First-principles data

- TiVN₂ [No. 166], -2.4% uniaxial strain along [11-20]: WC density of states within about 0.2 eV of the Fermi energy 0.535 states/eV per atom, average vF 4.840 10⁵ m/s
- YWF6 [Fm-3m], -0.5% biaxial strain in the (001) plane: SCAN+rVV10 density of states within about 0.2 eV of the Fermi energy 1.692 states/eV per atom
- BaMgAgGa [No. 160]: r²SCAN+D3(BJ) density of states within about 0.2 eV of the Fermi energy 0.600 states/eV per atom, average vF 3.618 10⁵ m/s
- orthorhombic Ti₃Sn: r2SCAN density of states within about 0.2 eV of the Fermi energy 0.888 states/eV per atom
- Mo₂GaC [No. 187], +2.25% shear strain between [1-100] and [11-20]: PBEsol (remark: doubtful: the average over energy may be far from the value at the Fermi level itself, and can even change the other way) density of states within about 0.2 eV of the Fermi energy 0.559 states/eV per atom
- SrPbZrVO₆ [No. 216]: vdW-DF-C09 density of states within about 0.2 eV of the Fermi energy 0.327 states/eV per atom, spin polarization near EF 92.09 %, maximum local spin moment 0.881 μ_B
- Zn₄NiCuGa₂ [No. 123]: MS1 (remark: doubtful) density of states within about 0.2 eV of the Fermi energy 0.296 states/eV per atom
- AgNiO₂ [No. 15]: MS-PBEl density of states within about 0.2 eV of the Fermi energy 0.163 states/eV per atom, spin polarization near EF 99.73 %, maximum local spin moment 0.896 μ_B; vs observed: AgNiO2 (2H delafossite, charge-ordered tripled cell, P6322): ordered moment 1.552 μB (for Ni, 4 K, neutron powder diffraction)